HfSSe (P3m1, #156), ultrathin sheet, 3-layer slab | PBE+D3(BJ) | calculated band-gap energy 0.61 eV
germanium(II) iodide (R-3m, #166), ultrathin sheet, layer number N = 1 | PBE0@PBE | calculated band-gap energy 3.58 eV [measured: bulk GeI2 (P-3m1): band gap 2.59 eV (optical measurement)]
LiPSeTe<sub>3</sub>Zn (P1, #1) | r²SCAN (remark: doubtful: the cells may differ in a second way, such as a distortion that only some of them made, so their differences needn't come from the stated change) | calculated band-gap energy 0.80 eV
ilmenite-type zinc tin trioxide (R-3, #148), (10-11) surface plane, 8.8 Å thick film | HSE06@PBE | calculated band-gap energy 2.69 eV [measured: bulk ZnSnO3 (R-3): optical gap 3.7 eV (at an unstated temperature, by optical absorption)]
ordered In<sub>0.5</sub>Ga<sub>0.5</sub>S (P6<sub>3</sub>mc, #186), ultrathin sheet, 2-layer slab | PBE+D3(BJ) | calculated band-gap energy 1.46 eV
anatase hafnium(IV) oxide | RPBE | calculated band-gap energy 4.55 eV [measured: HfO2 (phase not stated): band gap 5.68 eV (approximate value)]
MoSeTe (P3m1, #156) | PBE+D3(BJ) (remark: doubtful: the gap is so narrow that the bands may be crossed or inverted) | calculated band-gap energy 0.07 eV
MoSSe (Cm, #8) | HSE06@PBE | calculated band-gap energy 1.28 eV [measured: MoSSe (P3m1): optical gap 1.68 eV (film, 1 layer, photoluminescence)]